- TmPd15In4 in P4/mmm, #123: r2SCAN ΔH$_{f}$ -0.57 eV atom⁻¹
- AlCa$_{18}$Ga$_{17}$S$_{27}$Se$_{18}$ in P3m1: vdW-DF-cx ΔH$_{f}$ -1.34 eV atom⁻¹
- intermetallic Ca$_{2}$AgSn$_{2}$ in C2/m: r2SCAN ΔH$_{f}$ -0.63 eV atom⁻¹
- calcium manganese iron germanide (CaMnFeGe$_{2}$) in I-4m2: r2SCAN ΔH$_{f}$ -0.38 eV atom⁻¹
- Mg2CdZnS4 in Pmn21: r²SCAN+rVV10 ΔH$_{f}$ -1.26 eV atom⁻¹
- Sc2Ir3Si4 in Cmce: PBEsol ΔH$_{f}$ -0.99 eV atom⁻¹
- intermetallic Li$_{2}$Sn in Cmcm: r2SCAN ΔH$_{f}$ -0.41 eV atom⁻¹
- Ag$_{2}$CuS$_{4}$Sb in I-42m: HSE06 ΔH$_{f}$ -0.22 eV atom⁻¹
- zirconium ruthenium silicide (ZrRuSi) in P-62m: PBEsol ΔH$_{f}$ -0.98 eV atom⁻¹
- wallisite As$_{2}$CuPbS$_{5}$Tl: r2SCAN ΔH$_{f}$ -0.37 eV atom⁻¹
- barium tantalum niobium oxide (BaTa$_{2}$Nb$_{2}$O$_{6}$) in P4/mmm: r2SCAN ΔH$_{f}$ -2.68 eV atom⁻¹
- intermetallic CdBi in C2/m: r²SCAN+D4 ΔH$_{f}$ 0.03 eV atom⁻¹
- CdCu$_{2}$O$_{4}$Si in Pc: r2SCAN ΔH$_{f}$ -1.52 eV atom⁻¹
- intermetallic Ir$_{3}$Zn in R-3m: r2SCAN ΔH$_{f}$ -0.07 eV atom⁻¹
- NaTbSe2 in I41/amd: rev-vdW-DF2 ΔH$_{f}$ -1.71 eV atom⁻¹
- strontium palladium boride (Sr$_{3}$Pd$_{7}$B$_{2}$) in R-3m: r2SCAN ΔH$_{f}$ -0.60 eV atom⁻¹
- rock-salt holmium bismuthide: r2SCAN ΔH$_{f}$ -1.09 eV atom⁻¹ [experiment: formation enthalpy = -224 kJ/mol (powder, 298 K, high-temperature direct synthesis calorimetry)]
- cerium platinum silicide (CePtSi) in I4$_{1}$md: r2SCAN ΔH$_{f}$ -1.21 eV atom⁻¹
- yttrium magnesium rhodium silicide (YMg$_{32}$Rh$_{31}$Si$_{32}$) in Cm: r2SCAN ΔH$_{f}$ -0.71 eV atom⁻¹
- cadmium gallium selenide (Cd$_{2}$Ga$_{2}$Se$_{5}$) in P2$_{1}$: r2SCAN ΔH$_{f}$ -0.75 eV atom⁻¹
- Ba7Hg31 in P-6m2: r2SCAN ΔH$_{f}$ -0.40 eV atom⁻¹
- Ge$_{3}$Se$_{2}$Te in P-3m1: PBEsol ΔH$_{f}$ -0.18 eV atom⁻¹
- NaNi2O4 in Pc: r2SCAN ΔH$_{f}$ -1.26 eV atom⁻¹
- EuGe2-type barium disilicide: r2SCAN ΔH$_{f}$ -0.42 eV atom⁻¹ [experiment: BaSi2 (Pnma): formation enthalpy = -36.6 kcal/mol (298 K)]